DFT results

Formula; Space group; System; measured; Functional; Remark; Calculated band gap [eV]
C3In2N6; R-3c; -; -; PBE+D4; -; 2.2
BiAsSb2S6; Cm; -; -; HSE06 hybrid DFT; -; 1.5
Ge2SbGaSe5; P3m1; -; -; rVV10; doubtful: the gap is so narrow that the bands may be crossed or inverted; 0.1
TiSiO4; Pmn21; (100) surface, 4.2 Å film; -; DFT (PBE); -; 0.5
ordered Si0.375Ge0.625; P1; -; -; GFN1-xTB (tight binding); -; 0.0
ordered GaSe0.5S0.5; P-3m1; two-dimensional crystal, layer count 4; -; HSE06@PBE; -; 2.2
Cd2MgS3 (010); Imm2; 6.1-Å-thick slab; -; HSE06@PBE; -; 3.1
ferroelectric lithium metaniobate (11-20); R3c; 10.3-Å-thick slab; bulk LiNbO3 (R3c): band gap 3.97 eV (optical absorption edge); DFT (PBE); -; 3.1
CdI2-type platinic oxide; -; -; PtO2 (P-3m1): band gap 1.8 eV (nanostructure, quoted from Jin et al.); HSE06@PBE; -; 2.8
ordered AlP0.75As0.25; Cm; -; -; HSE06 hybrid DFT; -; 2.2
ordered Mg0.5Zn0.5O; Cm; -; Mg0.5Zn0.5O (alloy): band gap 4.5 eV (film, metastable solid solution); HSE06@PBE; -; 3.7
Al2CoRh; P4/mmm; -; -; r²SCAN+rVV10; -; 0.0
NbSn2; Fddd; (010) surface, 7.4 Å film; bulk NbSn2 (Fddd): band gap 0 eV (a metal, no gap); DFT (PBE); -; 0.0
ferroelectric orthorhombic hafnium(IV) oxide; -; -; HfO2 (monoclinic, P21/c): band gap 5.7 eV; HSE06@PBE; -; 6.3
Bi2O4Sr; -; two-dimensional crystal; -; HSEsol; -; 3.9
AlAsIn2P2 (11-20); P3m1; 4.2-Å-thick slab; -; PBE0@PBE; -; 3.2
C49 titanium disilicide (100); Cmcm; 7.1-Å-thick slab; bulk TiSi2 (C49, Cmcm): band gap 0 eV (metallic, no gap); r2SCAN meta-GGA; -; 0.0
ordered Zr0.2Ti0.8N (001); Immm; 22.7-Å-thick slab; -; DFT (PBEsol); -; 0.0
ordered Ta0.5Nb0.5C (010); C2/m; 4.7-Å-thick slab; -; r2SCAN meta-GGA; -; 0.0
wurtzite ZnO; P63mc; (10-10) surface, 11.2 Å film; bulk ZnO (P63mc): band gap 3.2 eV (300 K); PBE+U; -; 1.4
C (carbon); R-3m; two-dimensional crystal, layer count 1; C (graphene): band gap 0.0 eV (monolayer, large-area graphene, zero-gap); HSEsol; -; 0.0
Pb2TeS; C2/m; -; -; DFT (PBE); -; 0.5
AgCrS2; R3m; (11-20) surface, 6.9 Å film; -; DFT (PBEsol); doubtful: the gap is so narrow that the bands may be crossed or inverted; 0.1
α-quartz germanium(IV) oxide (0001); -; 9.5-Å-thick slab; bulk GeO2 (hexagonal, quartz type, P3121): band gap 6.6 eV; DFT (PBEsol); -; 3.5
GeHfNi; F-43m; -; -; r2SCAN meta-GGA; -; 0.7
ordered Ta0.5Nb0.5 (010); Cmme; 9.4-Å-thick slab; -; PW91; -; 0.0
SnO (tin(II) oxide); Pmn21; two-dimensional crystal, layer count 1; SnO (P4/nmm): optical gap 4.2 eV (nanostructure, 1 layer, electron energy-loss onset); r2SCAN meta-GGA; -; 2.9
HfPtS4; P2/m; two-dimensional crystal, layer count 3; -; r²SCAN+rVV10; doubtful: the cells may differ in a second way, such as a distortion that only some of them made, so their differences needn't come from the stated change; 1.0
SeTeZr; -; two-dimensional crystal; -; HSE06 hybrid DFT; doubtful: the step to a band edge, which was taken from another method's bands, may not hold here; 0.0
3R-moly disulfide; -; two-dimensional crystal, layer count 1; -; optB86b-vdW; -; 1.8
MoO2 (molybdenum(IV) oxide); Fd-3m; -; -; DFT (PBEsol); -; 0.0
gamma-gallium monoselenide; -; two-dimensional crystal, layer count 2; GaSe (R3m): band gap 3.5 eV (film, doped, 1 layer, 77 K, Scanning tunnelling spectroscopy); DFT (PBE); -; 1.5